AlB2-type YB2 (P6/mmm) by LDA+SOC => calculated band gap 0.00 eV; vs observed: band gap 0 eV (metallic, no gap)
Ga3PAs2 (P3m1), P3m1 order with 33% unlike pairs by HSE06@PBE => calculated band gap 1.45 eV
tetragonal cesium perrhenate (I4₁/amd) by DFT-PBE (remark: doubtful) => mean distance to the nearest neighbour 1.991 Å
tetragonal spinel lithium zinc niobate by LAK (remark: doubtful: it includes the strain energy of another functional's geometry) => formation energy -2.44 eV per atom
PbSiC2 (P-3m1) by rev-vdW-DF2 => formation energy 1.05 eV per atom
tetragonal TiCo₂Ta (P4/mmm), +2.4% shear deformation between [001] and [110] by DFT-PBEsol => density of states within about 0.4 eV of the Fermi level 1.087 states/eV per atom, largest spin moment on one atom 0.828 μB, energy relative to the unstrained cell 1.757 meV/atom, shear stress 1.742 GPa
monoclinic Zn₂GeSiN₄ (P2₁) by DFT (LDA) => lattice constant a 5.307 Å, lattice constant b 5.065 Å, lattice constant c 6.271 Å, density 5.664 g/cm³, mean distance to the nearest neighbour 1.830 Å, β of the conventional cell 90.26 °
trigonal InGaP₂ (P3m1), +4.5% shear deformation between [112̄0] and [11̄00] by GFN1-xTB (tight binding) (remark: without LO-TO splitting) => highest zone-center phonon 342 cm⁻¹; vs observed: unstrained InGaP2 (alloy, F-43m): highest zone-centre phonon 372 cm⁻¹ (infrared transmission)